Calculated properties

[QSGW] 1T-HfS2, +1.5% biaxial strain in (0001), no Poisson relaxation: theoretical VBM–CBM gap = 2.4 eV; vs experiment: unstrained HfS2 (1T, CdI2-type, P-3m1): band gap 1.99 eV (300 K, optical absorption)